Within hybrid DFT (HSE06), CuGaSnSeS$_{3}$ (Pc, #7) is found to have a theoretical energy gap of 2.05 eV. Lu2Se2S (R-3m) was studied in hybrid DFT (HSE06), where its theoretical energy gap equals 2.24 eV. Within hybrid DFT (HSE06), CdZnSeS (Pca21) is found to have a theoretical energy gap of 2.24 eV. Experimentally, Cd0.5Zn0.5S0.5Se0.5 (wurtzite, P63mc) has a band gap of 2.45 eV (film, 300 K, optical transmission). Within DFT (r2SCAN), Zr3AsSe (Pnma) (no spin) is found to have a theoretical energy gap of 0.00 eV. Within hybrid DFT (HSE06), Mg10Ni3O16 (C2/m) is found to have a theoretical energy gap of 3.10 eV. Within hybrid DFT (HSE06), NaLi$_{2}$In$_{4}$Rh$_{5}$F$_{30}$ (P$\bar{3}$, #147) is found to have a theoretical energy gap of 3.25 eV. La$_{3}$GeTe$_{2}$ (Fddd, #70) was studied in r²SCAN+D4, where its theoretical energy gap equals 0.00 eV. NaCrF$_{6}$ (P$\bar{1}$, #2) was studied in r²SCAN+U+rVV10, where its theoretical energy gap equals 0.80 eV. Within hybrid DFT (HSE06), Sr$_{2}$Ca$_{7}$N$_{6}$ (Cm, #8) is found to have a theoretical energy gap of 2.22 eV. Within hybrid DFT (HSE06), β-NaGaO$_{2}$ is found to have a theoretical energy gap of 4.69 eV. La$_{5}$Sc$_{3}$O$_{12}$ (P$\bar{1}$, #2) was studied in hybrid DFT (HSE06), where its theoretical energy gap equals 5.61 eV. BaLa$_{2}$O$_{4}$ (P3m1, #156) was studied in hybrid DFT (HSE06), where its theoretical energy gap equals 4.40 eV. Within hybrid DFT (HSE06), HfTaO3N (P21) is found to have a theoretical energy gap of 4.19 eV. Experiment gives Ta0.5Hf0.5N0.5O1.5 (alloy, P21/c) a band gap of 2.27 eV (diffuse reflectance). Within hybrid DFT (HSE06), Hf$_{3}$N$_{4}$ (Imma, #74) is found to have a theoretical energy gap of 1.88 eV. Experimentally, Hf3N4 (cubic Th3P4 type, I-43d) has a band gap of 1.8 eV (nearly direct; spectroscopy combined with theory, soft X-ray spectroscopy). Within r²SCAN+rVV10, NbPSe (Immm) is found to have a theoretical energy gap of 0.00 eV. Within GW (G₀W₀@r²SCAN), KBaVO$_{4}$ (Pnma, #62) is found to have a theoretical energy gap of 6.68 eV. ordered Ge$_{0.75}$Si$_{0.25}$ (P3m1, #156) was studied in evGW0, where its theoretical energy gap equals 0.84 eV. Cs$_{10}$As$_{2}$S$_{3}$ (P4/mmm, #123) was studied in HSE06+D3, where its theoretical energy gap equals 0.69 eV. Within DFT (r2SCAN), Nb$_{2}$O$_{5}$ (Pnma, #62) is found to have a theoretical energy gap of 2.87 eV. Measurements on Nb2O5 (phase not stated) find a band gap of 3.48 eV. Ge$_{5}$V$_{6}$O$_{25}$ (R$\bar{3}$, #148) was studied in hybrid DFT (HSE06), where its theoretical energy gap equals 4.00 eV. Zn2GaTaN4 (Pbca) was studied in hybrid DFT (HSE06), where its theoretical energy gap equals 3.43 eV. Pb7PdCr8O32 (P1) was studied in G0W0 with spin-orbit coupling, where its theoretical energy gap equals 3.08 eV. Within hybrid DFT (HSE06), TaCu3Po3Se (Pma2) is found to have a theoretical energy gap of 1.46 eV. ordered Fe$_{3}$Ga$_{0.5}$Al$_{0.5}$ (Cmmm, #65) was studied in DFT (r2SCAN), where its theoretical energy gap equals 0.00 eV. KLa$_{2}$AsSe$_{2}$ (P$\bar{3}$m1, #164) was studied in hybrid DFT (HSE06), where its theoretical energy gap equals 1.53 eV. Ca16SmCu31O64 (P-1) was studied in r²SCAN+U (remark: 4f levels left out), where its theoretical energy gap equals 0.77 eV. V$_{2}$O$_{5}$ (C2/m, #12) was studied in hybrid DFT (HSE06), where its theoretical energy gap equals 3.14 eV. Experimentally, V2O5 (Pmmn) has a band gap of 2.06 eV (powder, diffuse reflectance). Ba$_{3}$Ga$_{4}$O$_{9}$ (P$\bar{1}$, #2) was studied in hybrid DFT (HSE06), where its theoretical energy gap equals 4.69 eV. MgCdSi2As4 (I-4) was studied in hybrid DFT (HSE06), where its theoretical energy gap equals 1.89 eV. Gd$_{2}$Ge$_{2}$O$_{7}$ (P1, #1) was studied in hybrid DFT (HSE06), where its theoretical energy gap equals 5.21 eV. SrFeN$_{2}$ (P$\bar{1}$, #2) was studied in hybrid DFT (HSE06), where its theoretical energy gap equals 0.97 eV. CaMnB$_{2}$O$_{6}$ (C2/c, #15) was studied in hybrid DFT (HSE06), where its theoretical energy gap equals 3.12 eV.